First-principles data

TaNb$_{3}$As$_{2}$P$_{2}$ (No. 8), -3.6% biaxial strain in the (001) plane, other dimensions held | HSE03+SOC | energy relative to the unstrained structure 63.03 meV atom⁻¹ | average in-plane stress (σ$_{xx}$ + σ$_{yy}$)/2 (tensile > 0) -18.67 GPa
intermetallic Nb$_{5}$In (No. 123) | AM05 | DOS near E$_{F}$ (about ±0.2 eV) 0.771 states/eV per atom
intermetallic TaPt (No. 51), +2% uniaxial strain along [001] | EAM (force field) (remark: doubtful: it relaxed to a cell whose proportions differ from the given one's by over 8%) | volume 16.8 A^3/atom
SrAu2AgZn2 (P-3m1) | WC | volume 20.1 A^3/atom
iron aluminum gallium germanide (Fe$_{4}$Al$_{3}$GaGe$_{4}$) (No. 107) | SevenNet-l3i5 (machine-learned potential) | volume 14.5 A^3/atom
MoNbAl2 (P4/mmm), on the lattice of TiNbAl2 | PBEsol (remark: doubtful) | ⟨v$_{F}$⟩ 4.747 10⁵ m/s
intermetallic La$_{2}$AlCd (No. 65) | HSE06 | theoretical bandgap energy 0.00 eV
yttrium nickel silicide (YNi$_{2}$Si$_{2}$) (No. 139) | LDA | DOS near E$_{F}$ (about ±0.2 eV) 0.597 states/eV per atom
Pb$_{3}$HgSTe$_{3}$ (No. 38) | HSE06 | volume 33.2 A^3/atom
ordered Mg$_{0.75}$Cd$_{0.25}$O (No. 65), at 10 GPa | r2SCAN | longest center-to-vertex distance in the Cd coordination polyhedron 2.245 Å | relative volume change -5.343 %
Ca$_{2}$CdZnTe$_{2}$Se$_{2}$ (No. 25) | MACE-MPA-0+D3(BJ) (machine-learned potential) | frequency of the lowest Γ-point optical mode (negative values denote imaginary frequencies) 17.67 1/cm
Hg3SSe2 (I-4m2) | Stillinger-Weber (force field) | volume 27.1 A^3/atom
intermetallic ScCuNiSn (No. 216) | PBEsol | DOS near E$_{F}$ (about ±0.2 eV) 0.416 states/eV per atom | ⟨v$_{F}$⟩ 4.390 10⁵ m/s | Hill-averaged shear modulus G$_{H}$ 49.00 GPa | polycrystalline Young's modulus (Hill) 130.5 GPa | stiffness matrix element C11 162.2 GPa | stiffness matrix element C12 113.3 GPa
strontium zinc oxide (SrZnO$_{2}$) (No. 63) | r2SCAN | electron effective mass 0.33 m0
La4Se3SAt4 (Cm) | LDA (remark: doubtful: it includes the strain energy of another functional's geometry) | mixing energy relative to LaSAt and LaSeAt in the R$\bar{3}$m structure 4.840 meV atom⁻¹
NaSbTe2 (R3m) | OFR2 | directionally averaged hole effective mass (harmonic mean) 0.519 m0
intermetallic Ta$_{2}$W$_{2}$Cu (No. 139) | PBEsol | stiffness matrix element C33 306.3 GPa | stiffness matrix element C44 99.73 GPa | unscreened plasma energy averaged over polarisation directions 4.231 eV | free-carrier plasma energy in the ab plane 4.551 eV | ħω_p,c 3.505 eV | directionally averaged resistivity–mean free path product 12.68 10⁻¹⁶ Ω m²
beryllium mercury zinc sulfide (Be$_{2}$Hg$_{2}$ZnS$_{5}$) (No. 119) | r2SCAN | directionally averaged hole effective mass (harmonic mean) 0.384 m0
InGaSbAs (Cc) | r2SCAN | As–neighbour distance averaged over the 4 closest atoms 2.567 Å | Sb–neighbour distance averaged over the 4 closest atoms 2.734 Å
thortveitite (scandium disilicate), -1.2% biaxial strain in the (001) plane | PBEsol | energy relative to the unstrained structure 2.463 meV atom⁻¹ | average in-plane stress (σ$_{xx}$ + σ$_{yy}$)/2 (tensile > 0) -2.896 GPa
intermetallic AgAuIn$_{4}$ (No. 123) | LAK | DOS near E$_{F}$ (about ±0.2 eV) 0.340 states/eV per atom
intermetallic Ti$_{8}$In (No. 139) | HSE06 (remark: without LO-TO splitting) | highest phonon wavenumber at q = 0 (without LO–TO splitting) 294 1/cm
intermetallic Ta$_{2}$AuAl (No. 139) | SOGGA | volume 16.4 A^3/atom
Al$_{3}$BN$_{2}$P$_{2}$ (No. 115), +0.8% biaxial strain in the (001) plane | TPSS | energy relative to the unstrained structure 1.083 meV atom⁻¹ | average in-plane stress (σ$_{xx}$ + σ$_{yy}$)/2 (tensile > 0) 1.696 GPa
GeSi$_{5}$ (No. 36) | HSE06 | theoretical bandgap energy 1.01 eV
ordered Cs$_{0.8}$K$_{0.2}$H (No. 166) | r2SCAN (remark: doubtful) | directionally averaged hole effective mass (harmonic mean) 0.795 m0
intermetallic V$_{4}$Cr (No. 166), +0.75% shear strain between [11-20] and [0001] | HSE06 | theoretical bandgap energy 0.00 eV
aluminum gallium telluride (AlGaTe$_{5}$) (No. 82) | MACE-MPA-0 (machine-learned potential) | volume 32.9 A^3/atom
titanium vanadium germanide (TiVGe) (No. 139) | r2SCAN | a-axis lattice constant 3.594 Å | c-axis length 13.91 Å | ρ 6.338 g/cc | average nearest-neighbour interatomic distance 2.581 Å | minimum first-shell coordination distance d$_{min}$ of Ge 2.602 Å | longest center-to-vertex distance in the Ge coordination polyhedron 2.633 Å
platinum(II) sulfide (PtS) (No. 131), -1% uniaxial strain along [100] | HSE06 | c-axis length 6.081 Å | ρ 10.18 g/cc | average nearest-neighbour interatomic distance 2.313 Å | minimum first-shell coordination distance d$_{min}$ of Pt 2.312 Å | longest center-to-vertex distance in the Pt coordination polyhedron 2.317 Å | avg. transverse strain ε$_{T}$ 0.210 % [experiment: unstrained PtS (P42/mmc): a = 3.47, c = 6.11 Å (X-ray powder diffraction); unstrained PtS (cooperite, P42/mmc): density = 10.254 g/cm³ (298 K, X-ray diffraction)]
ordered Mg$_{0.5}$Zn$_{0.5}$Ti (No. 99) | PBEsol | DOS near E$_{F}$ (about ±0.2 eV) 0.949 states/eV per atom | ⟨v$_{F}$⟩ 2.467 10⁵ m/s | Hill-averaged shear modulus G$_{H}$ 33.45 GPa | polycrystalline Young's modulus (Hill) 88.19 GPa | stiffness matrix element C11 136.7 GPa | stiffness matrix element C12 21.10 GPa
CdAgCl3 (P-31m) | r2SCAN | formation energy per atom -1.06 eV/atom